Simulation summary

* Fe3Co5B4 (Amm2), +2% uniaxial strain along [010]: DFT-PBE net spin moment 0.91 μ_B/atom
* MnMoGe₂ (P2₁), +2% biaxial strain in the (001) plane, other dimensions held: DFT-PBE net spin moment 0.67 μ_B/atom
* Na2LuCoF7 (Imma): PBE+U net spin moment 0.00 μ_B/atom
* AgTl2CrF6 (Fm-3m): DFT-r2SCAN net spin moment 0.30 μ_B/atom
* ThFe₂ (Fd-3m), spins alternating (001) planes: DFT-r2SCAN net spin moment 0.00 μ_B/atom
* Tl₂In₂Cr₂O₇ (P-3m1): DFT-r2SCAN net spin moment 0.16 μ_B/atom
* CoAl (Pm-3m), on the lattice of IrAl: DFT-PBE net spin moment 0.04 μ_B/atom
* Mn₃HgSTe₃ (P3m1): DFT-PBEsol net spin moment 1.83 μ_B/atom
* Fe₄O₅ (Cmcm): DFT-PBE net spin moment 1.56 μ_B/atom
* Fe₅NiO₈ (F-43m): DFT-PBE net spin moment 0.74 μ_B/atom
* H₄NiO₂Cl₂ (C2/m): DFT-PBEsol net spin moment 0.22 μ_B/atom
* SrMn₂As₂ (P-3m1), +2% biaxial strain in the (0001) plane, other dimensions held: DFT (LDA) (remark: not the ground state) net spin moment 0.92 μ_B/atom
* LiMn₅F₁₂ (Cmmm): DFT-r2SCAN net spin moment 1.33 μ_B/atom
* Fe4Ni (Fmmm): DFT-r2SCAN net spin moment 2.23 μ_B/atom [experiment: Fe0.8Ni0.2 (alloy): saturation moment per atom 2.22 μB]
* MnSe (Cmc2₁): DFT-HSE06 net spin moment 0.00 μ_B/atom
* CaIrO₃ (Cmcm), -0.5% biaxial strain in the (001) plane: DFT-PBE net spin moment 0.15 μ_B/atom [experiment: unstrained CaIrO3 (Cmcm): saturation moment per atom 0.008 μB (polycrystal, 5 K, SQUID magnetometry)]